Within DFT-r2SCAN, rhombohedral cesium lead tribromide (space group R-3c, no. 167) is found to have a formation enthalpy of -1.61 eV/atom. A15 V3Pt (space group Pm-3n, no. 223) was studied in PET-OMat-S (machine-learned potential), where its volume equals 13.9 Å³/atom. As measured, it has a volume of 13.89 Å³/atom (diffraction). Within optB88-vdW, PtCo2Ni2Si10 (space group R3m) (at 3 GPa) is found to have an electronic density of states near the Fermi level (within about 0.4 eV) of 0.218 states/eV per atom. HfPd7 (space group Fm-3m) (at 3 GPa) was studied in DFT-PBEsol, where its theoretical band gap equals 0.00 eV. Within rMS-RPBEl, MgSn2HgSe4 (space group Imma) (Imma order with 62% unlike pairs) is found to have an electronic density of states near the Fermi level (within about 0.4 eV) of 0.252 states/eV per atom. Within DFT-PBEsol, orthorhombic Cd1 Mg2 Te4 Zn1 (space group Pmm2, no. 25) is found to have a S-wave velocity of the polycrystalline material of 1.738 km s⁻¹ and an elastic Debye temperature θD of 183.0 K. Within DFT-r2SCAN, rhombohedral Co3 Cu1 Mn2 O8 (space group R-3m, no. 166) is found to have a net spin moment of 0.00 μB/atom. Within PET-OMAD-S (machine-learned potential), GeS2 (space group P21/c) is found to have a volume of 23.7 Å³/atom. When GeS2 (I-42d) is measured, the volume is 22.88 Å³/atom (diffraction). Within DFT-PBEsol, monoclinic Al2 Co1 Ga2 (space group C2/m, no. 12) is found to have a formation enthalpy of -0.25 eV/atom. Within PET-OMAD-S (machine-learned potential), rhombohedral Be1 Mg3 S2 Se2 (space group R3m, no. 160) is found to have a B0 of 56 GPa. Within PBEsol+DMFT, trigonal Co1 Cu1 Ni1 (space group P3m1, no. 156) (under 12 GPa pressure) is found to have a long-time d-shell moment in the paramagnet (maximum over sites) of 0.814 μB, a largest instantaneous d-electron local moment of 1.589 μB and a quasiparticle mass enhancement of 2.137. trigonal Cr1 Na1 Se2 (space group P-3m1, no. 164) (under 4.5 GPa pressure) was studied in optPBE-vdW, where its net spin moment equals 0.75 μB/atom. As measured, Cr1 Na1 Se2 (R-3m) at ambient pressure has a saturation moment per atom of 0.75 μB (single crystal, in a saturating field, 2 K, SQUID magnetometry). tetragonal La1 N2 O1 Ta1 (space group P4mm, no. 99) was studied in SevenNet-l3i5+D3(BJ) (machine-learned potential) (remark: without LO-TO splitting), where its highest-frequency Γ mode without LO–TO splitting equals 680 cm⁻¹. Within DFT-PBEsol, trigonal C4 Nb1 Si1 Ta2 (space group P3m1, no. 156) is found to have a volume of 13.0 Å³/atom. Within DFT-r2SCAN, orthorhombic Nb1 Sb1 Ti2 (space group Ama2, no. 40) (biaxial ε∥ = -1.5%, (001) plane) is found to have a maximum first-shell bond length around titanium of 3.393 Å and a strain component in the direction normal to (001) of 1.860 %. triclinic Ag4 Cr1 (space group P-1, no. 2) was studied in DFT-r2SCAN, where its net spin moment equals 0.00 μB/atom.